PdSn2 (space group I41/acd) was studied in HSE06+D3, where its volume equals 20.6 Å³/atom. In the lab, PdSn2 (I41/acd) shows a volume of 21.37 Å³/atom (diffraction).
A15 Cr3Ir was studied in vdW-DF3-opt2, where its spin moment of Cr equals 0.76 μB.
Within DFT (LDA), Pb2MnO4 (space group P-421c) is found to have a spin moment of Mn of 2.20 μB.
Within DFT (LDA), wolframite-type zinc tungstate is found to have a longitudinal speed of sound of 5.65 km/s, a transverse speed of sound of 2.77 km/s and a Debye temperature of 420 K.